Si<sub>2</sub>GeGa (#8) was studied in PET-OMAD-S (machine-learned potential) (remark: doubtful: it relaxed to a cell whose proportions differ from the given one's by over 8%), where its shear modulus (Hill average) equals 25.37 GPa, its Young's modulus (Hill average) equals 65.18 GPa, its Poisson's ratio (Hill average) equals 0.285, its longitudinal speed of sound in a polycrystal equals 4.304 km/s, its transverse speed of sound in a polycrystal equals 2.362 km/s and its elastic Debye temperature equals 298.4 K.
Within SevenNet-0 (machine-learned potential), LuSr<sub>2</sub>PO<sub>6</sub> (#225) (remark: without LO-TO splitting) is found to have a highest zone-center phonon of 818 cm⁻¹.
Ga<sub>2</sub>In<sub>2</sub>S<sub>5</sub>Se (#5) (-4.5% [100] uniaxial strain) was studied in DFT (r2SCAN), where its energy relative to the unstrained cell equals 12.73 meV/atom and its uniaxial stress, positive in tension equals -4.547 GPa.
Within r2SCAN+D4, Al5P2As3 (I-4m2) (at 6 GPa) is found to have a lowest optical phonon at the zone centre (negative if imaginary) of 78.46 cm⁻¹, a mean electronic relative permittivity of 7.706 and a long-wavelength refractive index (mean over directions) of 2.776.
Within DFT (PBEsol), Ta2HfSi6 (C222) is found to have a phonon-limited resistivity at 300 K of 15 μΩ cm.
Within DFT (r2SCAN), B2 ruthenium monoaluminide (#221) (-0.5% equibiaxial strain in (110)) is found to have a phonon-limited resistivity at 300 K of 7 μΩ cm. Measurements on unstrained RuAl (Pm-3m) find a resistivity of 14.3 μΩ cm (polycrystal, 300 K, van der Pauw).
Within DFT (r2SCAN), NaZn2AlS4 (I-42m) is found to have a volume of 21 Å³ per atom.
Zr7TiC2N2 (Imm2) was studied in DFT-LDA (remark: doubtful: it includes the strain energy of another functional's geometry), where its energy of mixing from Zr4CN and Ti4CN in the Cmmm structure equals 27.16 meV/atom.
NaCsS (#166) was studied in DFT (PBEsol), where its formation energy equals -1.0 eV per atom.
Within DFT (r2SCAN), CdMgSSe (#160) (remark: without LO-TO splitting) is found to have a highest zone-center phonon of 306 cm⁻¹.
IrRu<sub>2</sub>Hf<sub>3</sub> (#123) was studied in HISS+SOC, where its density of states within about 0.2 eV of the Fermi level equals 0.256 states/eV per atom.
Within MACE-MPA-0 (machine-learned potential), Pb<sub>2</sub>Mn<sub>3</sub>Sc (#164) (remark: not the ground state) is found to have a volume of 20 Å³ per atom.